Co₂RhIr₉ in P4/mmm, no. 123 / r²SCAN / states at the Fermi level: 0.91 per eV per atom
Ba2Zn3AlSn4 in P-4m2 / r²SCAN / reflectance (450 nm): 60 % / reflectance (550 nm): 55 % / reflectance (633 nm): 55 % / reflectance (650 nm): 55 %
AgCrGeS₃ in Cmcm, no. 63 / r²SCAN / elastic constant (C44): 18.1 GPa / elastic constant (C55): 33.4 GPa / elastic constant (C66): 25.8 GPa
Zn₂Sn₃O₈ in P6₃mc, no. 186 / r²SCAN / nearest neighbours (Zn–O): 2.00 Å / nearest neighbours (Sn–O): 2.04 Å
MnSnVCl₆ in P3̄1c, no. 163 / r2SCAN+U+rVV10 / magnetic moment: 0.00 μB/atom
ZrMoFe in Amm2 / r²SCAN / mean Bader charge (Zr): 1.33 e / mean Bader charge (Mo): -0.71 e / mean Bader charge (Fe): -0.61 e
K₂NaZnB₅O₁₀ in C2/c, no. 15 / r²SCAN / formation energy: -2.44 eV/atom
NaLuPd₆O₈ in Pm3̄, no. 200 / r²SCAN / permittivity at 633 nm (ε1): 1.0 / permittivity at 633 nm (ε2): 14
RhPtGa in Pnma, no. 62 / r²SCAN / site moments (Rh): 0.26 μB / site moments (Pt): 0.09 μB
FrIn(SO₄)₂ in C2/m, no. 12 / r²SCAN / field gradient Vzz (S): -2.74 ×10²¹ V/m² / field gradient's asymmetry (S): 0.17 / quadrupole coupling size (S): 4.59 MHz / highest NQR line (S): 2.31 MHz
TiCu2Au2 in C2/m / r²SCAN / formation energy: -0.22 eV/atom
Ca₂BN₂Cl in R3̄m, no. 166 / HSE06 / calculated band gap: 4.25 eV [measured: Ca2BN2Cl (Pnma): band gap = 3.99 eV (powder, diffuse reflectance)]
Nb3GeN in Cmcm / r²SCAN / elastic constant (C44): 64.1 GPa / elastic constant (C55): 124 GPa / elastic constant (C66): 149 GPa
CaPd4ZnSn2 in R-3m / r²SCAN / shear modulus: 28.4 GPa / Young's modulus: 75.7 GPa / Poisson ratio: 0.33 / density: 8.71 g/cm³ / hydrostatic bulk modulus: 56.2 GPa / universal anisotropy index: 2.1
BaAg₃Al in Cmcm, no. 63 / r²SCAN (remark: metallic, and in good metals electrons carry most of the heat) / bulk over shear modulus: 3.14 / longitudinal sound speed: 3.26 km/s / transverse sound speed: 1.54 km/s / mean sound speed: 1.74 km/s / Debye temperature: 182 K / minimum lattice thermal conductivity: 0.44 W/(m K)
ZrTaB₃ in Cmcm, no. 63 / r²SCAN / field gradient Vzz (Zr): 3.45 ×10²¹ V/m² / field gradient's asymmetry (Zr): 0.25 / quadrupole coupling size (Zr): 14.7 MHz / highest NQR line (Zr): 4.35 MHz / field gradient Vzz (Ta): 13.2 ×10²¹ V/m² / field gradient's asymmetry (Ta): 0.42